First-principles data

With r2SCAN, we obtain for Au₂BaMgZn in C2 a mean interatomic distance between zinc and its 4 nearest neighbouring atoms of 2.681 Å.
Calculations on H₉LiMg₂Ni₃ in P3̄m1 with SevenNet-0 (machine-learned potential) yield a frequency of the highest optical mode at Γ in the computed cell of 1474 cm⁻¹ and an energy of mixing ΔE_mix (reference states: LiNiH₃ and MgNiH₃, both in space group Pm3̄m) of -23.47 meV per atom.
With r2SCAN, we obtain for Al substituting for Fe (site 6 of 6) in Fe11Co in P-6m2 (9.09% Al) (remark: doubtful: the cells may be in different spin or electronic states, so their differences needn't come from the stated change) a ⟨d⟩ from the doped site to its 12 NNs of 2.562 Å.
Calculations on N substituting for O (next to 2 Sn and 2 Zn) in Zn4HfSnO8 in P2/m (1 in 16) with RS-DDH (remark: doubtful) yield a calculated largest gap near E_F of 2.189 eV.
With r2SCAN, we obtain for a Nb atom occupying a Hf lattice site (Nb_Hf) in Hf₂Si in I4/mcm (substituted fraction x = 1/16) a density of electronic states g(E) within roughly 0.4 eV on either side of the Fermi level of 0.388 states/eV per atom.
Calculations on a neutral Hf vacancy in HfRh2Ga in I4/mmm (32-atom cell, from the pure elements) with r2SCAN+SOC yield a formation enthalpy of 3.69 eV.
With r2SCAN, we obtain for Mo3B2 in P4/mbm a density of electronic states g(E) within roughly 0.4 eV on either side of the Fermi level of 0.494 states/eV per atom.
Calculations on Au substituting for Rh (14-fold site) in Sc3RhPt3 in R-3 (1 in 4) with v2-sregTM yield a density of electronic states g(E) within roughly 0.4 eV on either side of the Fermi level of 0.506 states/eV per atom.
With PBEsol+DMFT, we obtain for the (10-10) surface of KCrS2 in P-3m1 (12.4 Å film) a max. long-lived d moment (PM state) of 3.130 μ_B and a maximum instantaneous local moment of a d shell of 3.340 μ_B.
Calculations on a KP(100) slab in P2₁2₁2₁ (thickness t = 6.0 Å) with HISS (remark: doubtful: it includes the strain energy of another functional's geometry) yield a surface energy per unit area of 0.31 J/m^2.
Calculations on Ag₂CuMg in I4/mmm with TM (remark: doubtful: it includes the strain energy of another functional's geometry) yield a formation enthalpy of -0.04 eV/atom.
With LDA, we obtain for MoPdV₂ in P4/mmm a calculated E_g of 0.00 eV.
Calculations on a Sb atom occupying a Ca lattice site (Sb_Ca) in AgCaS₄Ta in Cmcm (substituted fraction x = 1/4) with r2SCAN yield an a-axis length of 7.643 Å, a lattice parameter b of 11.50 Å, a unit-cell edge length c of 8.049 Å, a ⟨d⟩ from the doped site to its 6 NNs of 2.835 Å and a volume change per atom of 0.074 %.
With LDA, we obtain for ordered Mg₀.₂Cd₀.₈Se in I4̄ a calculated largest gap near E_F of 0.728 eV and a calculated energy gap between occupied and unoccupied states of 0.728 eV.
Calculations on a Cl atom occupying an O lattice site (Cl_O) (site 4 of 4) in CaO₆Sn₂Sr in Pmn2₁ (substituted fraction x = 1/24) with PBEsol yield a calculated largest gap near E_F of 1.899 eV and a calculated energy gap between occupied and unoccupied states of 0.000 eV.
Calculations on a (001) film of Ta₂TiW₈ (≈14-Å-thick layer, indices in the ordered crystal's lattice basis) with HSE06 yield a work function φ of 3.94 eV.
Calculations on a Ge atom occupying a S lattice site (Ge_S) in wurtzite CdS in P6₃mc (substituted fraction x = 1/24) with DD-r2SCANH yield a calculated largest gap near E_F of 1.660 eV, a calculated energy gap between occupied and unoccupied states of 1.660 eV, a net spin magnetisation per cell of 2 μ_B and a maximum local spin moment of 0.545 μ_B. When undoped CdS (P63mc) is measured, the band gap is 2.42 eV.
With PBEsol, we obtain for a neutral vacancy on the Se sublattice (V_Se) in CaLaSe₂ in I4₁/amd (relative to the pure elements, supercell of 32 atoms) a formation enthalpy of 4.62 eV.
Calculations on a Pb atom occupying a Si lattice site (Pb_Si) in Pd₅Si in Cmcm (substituted fraction x = 1/6) with LDA (remark: doubtful: it includes the strain energy of another functional's geometry) yield an energy of substitution of 2.79 eV.
With r2SCAN+D3(BJ)-ATM+SOC, we obtain for Al₂LaSc₂ in P4/mbm a density of electronic states g(E) within roughly 0.2 eV on either side of the Fermi level of 0.833 states/eV per atom.
With HSE06, we obtain for AuAgSn2 in P21/m a calculated E_g of 0.00 eV.
With r2SCAN, we obtain for a Sn(0001) slab in P6₃/mmc (H-passivated thin film, t = 3.8 Å) a z_max − z_min of the non-H nuclei in the slab of 0.838 Å and a minimum interatomic distance excluding H atoms of 2.804 Å.
With MN15, we obtain for a Bi atom occupying a Ta lattice site (Bi_Ta) in wolframite-type O₄ScTa (substituted fraction x = 1/4) a calculated largest gap near E_F of 5.851 eV and a calculated energy gap between occupied and unoccupied states of 5.851 eV.
Calculations on C₅Nb₂Ta₂ in Cm with LAK yield a density of electronic states g(E) within roughly 0.4 eV on either side of the Fermi level of 0.332 states/eV per atom.